DFT results

| formula | symmetry | case | experimental value | method | remark | result |
|---|---|---|---|---|---|---|
| Pt₃Zn₃Sn₂ | Pmm2 | under biaxial strain of +2% in the (010) plane, other dimensions fixed | - | GGA-PBE | - | electronic DOS in a window of about ±0.2 eV centered on the Fermi energy 0.360 states/eV per atom |
| LaMn2Si2 | I4/mmm | - | ordered moment 2.74 μB (for Mn, 4.2 K, neutron powder diffraction) | GGA-PBE | - | electronic DOS in a window of about ±0.2 eV centered on the Fermi energy 0.616 states/eV per atom; spin polarization near the Fermi level -14.23 %; max. atomic spin moment ms 1.936 Bohr magnetons |
| HfNbO4 | P-4m2 | -4.5% uniaxial strain along [100], other dimensions held | - | GGA-PBEsol | - | electronic DOS in a window of about ±0.2 eV centered on the Fermi energy 0.687 states/eV per atom; stress along the uniaxial loading direction (positive for tension) -18.97 GPa |
| hexagonal vanadium diboride | - | under biaxial strain of -3% in the (0001) plane, other dimensions fixed | - | GGA-PBE | - | electronic DOS in a window of about ±0.2 eV centered on the Fermi energy 0.405 states/eV per atom; average Fermi velocity 4.999 10⁵ m/s; elastic strain energy 37.98 meV atom⁻¹; average in-plane normal stress (+ tensile, − compressive) -27.41 GPa |
| Ag₅Al₃ | C2 | - | - | DFT-LDA | doubtful | electronic DOS in a window of about ±0.2 eV centered on the Fermi energy 0.272 states/eV per atom |
| TiAu₂ | I4/mmm | +1.6% (001) biaxial strain | - | r²SCAN | - | electronic DOS in a window of about ±0.2 eV centered on the Fermi energy 0.485 states/eV per atom; average Fermi velocity 3.049 10⁵ m/s; spin polarization near the Fermi level 44.37 %; max. atomic spin moment ms 0.415 Bohr magnetons; elastic strain energy 6.094 meV atom⁻¹; average in-plane normal stress (+ tensile, − compressive) 3.757 GPa |
| TaIrSi₂ | Pmn2₁ | - | - | GGA-PBE | - | electronic DOS in a window of about ±0.2 eV centered on the Fermi energy 0.400 states/eV per atom |
| WMoAs₂I₂ | P-6m2 | constrained to the WMoP₂I₂ lattice | - | DFT-LDA | - | electronic DOS in a window of about ±0.2 eV centered on the Fermi energy 0.644 states/eV per atom |